Computed values

With WC, we obtain for rock-salt VN a volume of 8.6 Å³ per atom. When it is measured, the volume is 8.82 Å³/atom (293 K, diffraction).

With PBE+D3(BJ), we obtain for Al$_5$As$_4$Sb in I-4m2 (biaxial ε$_∥$ = -0.5%, (001) plane) an energy relative to the unstrained cell of 0.392 meV/atom and a mean in-plane stress, positive in tension of -0.526 GPa.

Calculations on In$_2$PAs in P-4m2 (biaxial ε$_∥$ = +2%, (110) plane) with PET-OMAD-S (machine-learned potential) yield an energy relative to the unstrained cell of 4.831 meV/atom and a mean in-plane stress, positive in tension of 1.441 GPa.

Calculations on W$_2$TeO$_9$ in Cmmm (-3.6% [100] uniaxial strain) with PBE yield a calculated smallest direct gap of 1.407 eV.